First-principles data

NbTa2C3 [I4/mmm, No. 139]
functional: MACE-MPA-0 (machine-learned potential)
C44: 170.7 GPa
Poisson's ratio (Hill): 0.266
longitudinal wave velocity of the polycrystalline aggregate: 7.292 km s⁻¹
polycrystalline shear wave velocity: 4.120 km s⁻¹
θD from the mean sound velocity: 608.5 K

AgCuTi2 [P4/mmm, No. 123]
functional: EAM (force field)
C44: 58.77 GPa
Poisson's ratio (Hill): 0.364
longitudinal wave velocity of the polycrystalline aggregate: 4.772 km s⁻¹
polycrystalline shear wave velocity: 2.205 km s⁻¹
θD from the mean sound velocity: 291.6 K

VZr2CN2 [P3m1, No. 156]
functional: PET-MAD-S 1.6 (machine-learned potential)
C44: 171.2 GPa
Poisson's ratio (Hill): 0.235
longitudinal wave velocity of the polycrystalline aggregate: 7.981 km s⁻¹
polycrystalline shear wave velocity: 4.698 km s⁻¹
θD from the mean sound velocity: 691.8 K

WRu2Al [Fm-3m]
functional: DFT-PBEsol
C44: 126.8 GPa
Poisson's ratio (Hill): 0.403

α-titanium
functional: PET-OMAD-S (machine-learned potential)
C44: 41.94 GPa
Poisson's ratio (Hill): 0.308
longitudinal wave velocity of the polycrystalline aggregate: 6.020 km s⁻¹
polycrystalline shear wave velocity: 3.168 km s⁻¹
θD from the mean sound velocity: 412.5 K
experimental value: C44 = 46.7 GPa (single crystal, 300 K), Poisson's ratio = 0.321 (293 K), longitudinal speed of sound = 6130 m/s (293 K), transverse speed of sound = 3092 m/s (hcp, polycrystal), Debye temperature = 420 K (α, calorimetric)

Ge3Sn [P-4m2, No. 115]
functional: PET-OMAD-S (machine-learned potential)
C44: 36.06 GPa
Poisson's ratio (Hill): 0.278
empirically predicted hardness HV: 4.314 GPa
longitudinal wave velocity of the polycrystalline aggregate: 4.131 km s⁻¹
polycrystalline shear wave velocity: 2.289 km s⁻¹
θD from the mean sound velocity: 257.5 K

HgCdSe2 [R3m, No. 160]
functional: PET-OMAD-S (machine-learned potential)
C44: 12.33 GPa
Poisson's ratio (Hill): 0.372
longitudinal wave velocity of the polycrystalline aggregate: 3.184 km s⁻¹
polycrystalline shear wave velocity: 1.438 km s⁻¹
θD from the mean sound velocity: 158.1 K

L21 AlAu2Sc
functional: DFT-PBEsol
C44: 37.24 GPa
Poisson's ratio (Hill): 0.408
longitudinal wave velocity of the polycrystalline aggregate: 3.844 km s⁻¹
polycrystalline shear wave velocity: 1.513 km s⁻¹
θD from the mean sound velocity: 197.6 K

Hf2TaNbC4 [P4/mmm]
functional: MACE-MPA-0 (machine-learned potential)
C44: 188.7 GPa
Poisson's ratio (Hill): 0.223
longitudinal wave velocity of the polycrystalline aggregate: 7.099 km s⁻¹
polycrystalline shear wave velocity: 4.239 km s⁻¹
θD from the mean sound velocity: 611.9 K

SnCd3Te4 [P4/mmm, No. 123]
functional: PET-OMAD-S (machine-learned potential)
C44: 15.34 GPa
Poisson's ratio (Hill): 0.303
longitudinal wave velocity of the polycrystalline aggregate: 3.305 km s⁻¹
polycrystalline shear wave velocity: 1.758 km s⁻¹
θD from the mean sound velocity: 193.0 K

Mo3W [P4/mmm, No. 123]
functional: PET-OMAD-S (machine-learned potential)
C44: 86.74 GPa
Poisson's ratio (Hill): 0.334
longitudinal wave velocity of the polycrystalline aggregate: 5.630 km s⁻¹
polycrystalline shear wave velocity: 2.808 km s⁻¹
θD from the mean sound velocity: 376.8 K

Li2AgSn [F-43m]
functional: DFT-PBEsol
C44: 51.03 GPa
Poisson's ratio (Hill): 0.290

HfCu2Al [Fm-3m], on the lattice of TiCu2Al
functional: DFT-PBEsol
C44: 105.5 GPa
Poisson's ratio (Hill): 0.344
longitudinal wave velocity of the polycrystalline aggregate: 5.466 km s⁻¹
polycrystalline shear wave velocity: 2.666 km s⁻¹
θD from the mean sound velocity: 376.9 K

AlIn2PAs2 [I-4m2, No. 119]
functional: PET-OMAD-S (machine-learned potential)
C44: 38.69 GPa
Poisson's ratio (Hill): 0.295
empirically predicted hardness HV: 4.408 GPa
longitudinal wave velocity of the polycrystalline aggregate: 4.593 km s⁻¹
polycrystalline shear wave velocity: 2.475 km s⁻¹
θD from the mean sound velocity: 279.8 K

VNb2CN2 [P-6m2, No. 187]
functional: MACE-MPA-0 (machine-learned potential)
C44: 68.69 GPa
Poisson's ratio (Hill): 0.338
longitudinal wave velocity of the polycrystalline aggregate: 7.609 km s⁻¹
polycrystalline shear wave velocity: 3.767 km s⁻¹
θD from the mean sound velocity: 575.8 K

ScBi [Fm-3m], on the lattice of ScSb
functional: DFT-PBEsol
C44: 20.66 GPa
Poisson's ratio (Hill): 0.304
longitudinal wave velocity of the polycrystalline aggregate: 3.989 km s⁻¹
polycrystalline shear wave velocity: 2.116 km s⁻¹
θD from the mean sound velocity: 242.4 K

L10 ZnPd
functional: PET-OMAD-S (machine-learned potential)
C44: 84.65 GPa
Poisson's ratio (Hill): 0.330
longitudinal wave velocity of the polycrystalline aggregate: 4.711 km s⁻¹
polycrystalline shear wave velocity: 2.371 km s⁻¹
θD from the mean sound velocity: 330.8 K

SnPb2STe2 [P-3m1, No. 164]
functional: DFT (LDA)
C44: 52.76 GPa
Poisson's ratio (Hill): 0.245
longitudinal wave velocity of the polycrystalline aggregate: 3.522 km s⁻¹
polycrystalline shear wave velocity: 2.047 km s⁻¹
θD from the mean sound velocity: 220.4 K

Rh2CaSi2 [I4/mmm, No. 139]
functional: PET-OMAD-S (machine-learned potential)
C44: 70.69 GPa
Poisson's ratio (Hill): 0.258
longitudinal wave velocity of the polycrystalline aggregate: 5.986 km s⁻¹
polycrystalline shear wave velocity: 3.418 km s⁻¹
θD from the mean sound velocity: 446.0 K

AlInN2 [R3m, No. 160]
functional: PET-OMAD-S (machine-learned potential)
C44: 59.81 GPa
Poisson's ratio (Hill): 0.301
empirically predicted hardness HV: 11.01 GPa
longitudinal wave velocity of the polycrystalline aggregate: 6.842 km s⁻¹
polycrystalline shear wave velocity: 3.653 km s⁻¹
θD from the mean sound velocity: 517.9 K

Al2W3Ti3 [R32, No. 155]
functional: EAM (force field)
C44: 86.65 GPa
Poisson's ratio (Hill): 0.344
longitudinal wave velocity of the polycrystalline aggregate: 5.418 km s⁻¹
polycrystalline shear wave velocity: 2.639 km s⁻¹
θD from the mean sound velocity: 340.8 K

Heusler InCu2Lu [Fm-3m, No. 225]
functional: DFT-PBEsol
C44: 62.97 GPa
Poisson's ratio (Hill): 0.306
longitudinal wave velocity of the polycrystalline aggregate: 4.016 km s⁻¹
polycrystalline shear wave velocity: 2.123 km s⁻¹
θD from the mean sound velocity: 275.8 K

W2TaTi [P4/mmm, No. 123]
functional: PET-OMat-S (machine-learned potential)
C44: 35.53 GPa
Poisson's ratio (Hill): 0.414
longitudinal wave velocity of the polycrystalline aggregate: 4.131 km s⁻¹
polycrystalline shear wave velocity: 1.579 km s⁻¹
θD from the mean sound velocity: 209.1 K

TaRuRhAl [P4mm]
functional: PET-OMat-S (machine-learned potential)
C44: 89.42 GPa
Poisson's ratio (Hill): 0.349
longitudinal wave velocity of the polycrystalline aggregate: 5.142 km s⁻¹
polycrystalline shear wave velocity: 2.478 km s⁻¹
θD from the mean sound velocity: 337.6 K